Simulation summary

crystal & symmetry & case & theory & remark & result & lab value \\
\hline
CaC4S4 & #141 & - & DFT-PBEsol & doubtful & hole effective mass (harmonic mean over directions) 1.480 m₀ & - \\
Sc2GaN3 & #139 & (001) biaxial strain, ε = +1% & MACE-MPA-0+D3(BJ) (machine-learned potential) & - & elastic strain energy 2.145 meV atom⁻¹; half-trace of the in-plane stress tensor (compression negative) 3.115 GPa & - \\
ScTa2Ru3 & P4/mmm & on the lattice of LaTa2Ru3 & HISS & - & density of states N(E) averaged over approximately EF ± 0.2 eV 0.497 states/eV per atom & - \\
Ag4HF3 & #221 & - & DFT-PBEsol & - & average volume per atom 13.8 A^3/atom & - \\
BaHfP2 & R-3m & - & r2SCAN+SOC & - & E_form -1.32 eV/atom & - \\
scheelite-type CaMoO4 & - & - & DFT-PBEsol & - & average volume per atom 12.8 A^3/atom & volume 12.99 Å³/atom (298 K, diffraction) \\
K2AlGaSe4 & #82 & - & LAK & - & hole effective mass (harmonic mean over directions) 0.755 m₀; mixing energy relative to KGaSe2 and KAlSe2 in the I-42d structure 0.279 meV atom⁻¹ & - \\
Ta4AlW5 & #123 & +1% (001) biaxial strain, out-of-plane dimension fixed & DFT (r2SCAN) & - & minimum optical phonon frequency ω_min at the Γ point (imaginary modes negative) 44.12 cm-1 & - \\